Calculated properties

Compound; Space group; Case; experimental value; Functional; Remark; Result
Ti₃Sn; Pm-3n; neutral vacancy on the Ti sublattice (V_Ti), 32-atom supercell; -; v2-sregTM; -; DOS within ~0.4 eV of EF 1.452 states/eV per atom
Sc3In3Ga2N8; C2/m; neutral In vacancy (site 2 of 2), 48-atom cell; -; r2SCAN+D3(BJ)-ATM; -; "net μ_spin per cell 2.97 μB; largest on-site spin moment 0.393 μB"
TaCuGa₂; P4/mmm; Ge atom occupying a Ga lattice site (Ge_Ga), 1 out of 16; -; optPBE-vdW; -; DOS within ~0.4 eV of EF 0.271 states/eV per atom
Y₅InTe₄; -; slab model of the (001) surface, roughly 9 angstroms thick, using the ordered phase's crystallographic axes; -; BEEF-vdW; -; work function φ 3.42 eV
orthorhombic SiP₂; Pnma; 2D form, 1L; -; EV93; -; electron affinity (EA) 3.74 eV
YScAs; P4/nmm; (101) surface, 10.8 Å film; -; HSE06; -; work function φ 2.76 eV
Heusler ScCu₂Ga; Fm-3m; -; -; HSEsol; -; DOS within ~0.4 eV of EF 0.250 states/eV per atom
Ca₃Pd₂Ag; P4/mmm; -; -; GGA-PBEsol; -; DOS within ~0.4 eV of EF 0.409 states/eV per atom
K2LaO6I; Fm-3m; -; -; r²SCAN; -; E_f -1.88 eV atom⁻¹
ZrSe₂; R-3m; -; -; vdW-DF-cx; -; electron effective mass m* 0.41 m_e
PdPtCo2Ge2; P4mm; neutral Co-on-Pd antisite, 24-atom cell, from the pure elements; -; PET-OMat-S (machine-learned potential); -; E_form 1.05 eV
Ag4GeSb3Te8; R-3m; neutral Ge-on-Te antisite (next to 3 Ag and 3 Sb), 32-atom cell; -; r²SCAN; -; "mean outward NN displacement Δr around the defect -0.192 Å; maximum atomic displacement in the host lattice 0.194 Å"
Ta₅NbAs₃P₃; P3m1; neutral O interstitial defect (Oᵢ), 36-atom supercell; -; optB88-vdW; -; DOS within ~0.4 eV of EF 0.190 states/eV per atom
Ga2TeSe; P-1; neutral Se-on-Ga antisite (site 4 of 4), 32-atom cell; -; rVV10; -; "mean outward NN displacement Δr around the defect 0.215 Å; maximum atomic displacement in the host lattice 0.922 Å"
ScNi2B2C; -; (100) film, about 8 Å thick (on the ordered crystal's own axes), with Co for the outermost Ni; -; GGA-PBEsol; -; DOS within ~0.2 eV of EF 0.500 states/eV per atom
(110) La₂PtAs surface; Cmcm; film thickness 8.1 Å; -; r²SCAN; -; DOS within ~0.2 eV of EF 0.748 states/eV per atom
Fe₅CoRh₂; I4/mmm; -; -; LDA; -; bulk modulus B 231 GPa
(111) L12-ordered CrPt₃ surface; -; film thickness 6.7 Å; -; HSE06; doubtful: it includes the strain energy of another functional's geometry; surface energy 1.67 J/m2
(100) Ba₂OHI surface; C2/m; film thickness 18.2 Å; -; LDA; -; ionisation energy 4.85 eV
VMo₂CrN₄; P-6m2; W atom occupying a Mo lattice site (W_Mo), 1 out of 8; -; WC; doubtful: it includes the strain energy of another functional's geometry; substitution energy E_sub 0.41 eV
Sc2AlN3; -; (100) film, about 11 Å thick ({211} on the underlying cubic axes), with Ga for the outermost Sc; -; LDA; -; DOS within ~0.2 eV of EF 0.424 states/eV per atom
A15 Zr₃Au; Pm-3n; neutral Au on the Zr site (Au_Zr), Zr-rich limit, 32-atom supercell; -; PET-OMAD-S (machine-learned potential); -; E_form 1.75 eV
Ce₂S₃; Pnma; -; volume 24.27 Å³/atom (diffraction); MACE-MPA-0 (machine-learned potential); -; mean atomic volume 23.2 Å3/atom
(10-10) NbMo₆ surface; R-3; film thickness 6.8 Å; -; r²SCAN; -; DOS within ~0.2 eV of EF 0.980 states/eV per atom
YNbN₂; Pnma; -; -; vdW-DF3-opt1; -; DOS within ~0.4 eV of EF 0.277 states/eV per atom
CsCaAt₃; P6₃/mmc; -; -; r²SCAN; -; "a-axis length 8.712 Å; unit cell dimension c 7.709 Å"
CoCuInBi; Pmc2₁; -; -; HISS; -; calculated bandgap 0.00 eV
V₅Ga₂Si; Fmmm; neutral Si on the Ga site (Si_Ga), 32-atom supercell; -; LDA; -; DOS within ~0.4 eV of EF 0.619 states/eV per atom
cooperite (PtS); -; Ag atom occupying a Pt lattice site (Ag_Pt), 1 out of 16; -; SCAN; doubtful: the moment doesn't fit the electron count, so bands are partly filled on this k-mesh; "net μ_spin per cell 0.778 μB; largest on-site spin moment 0.179 μB"
(110) ordered W₀.₄Mo₀.₆ surface; I4/mmm; film thickness 6.7 Å; -; r²SCAN; -; work function φ 4.80 eV
(10-10) Ti₃Nb₃GeSi₂ surface; P-62m; film thickness 5.9 Å; -; r²SCAN; -; DOS within ~0.2 eV of EF 1.169 states/eV per atom
(100) ordered CdSe₀.₆Te₀.₄ surface; I-4m2; film thickness 8.8 Å; -; HSE06; -; "avg. NN distance rNN 2.652 Å; slab thickness between the outermost nuclei 7.782 Å; shortest interatomic contact 2.598 Å"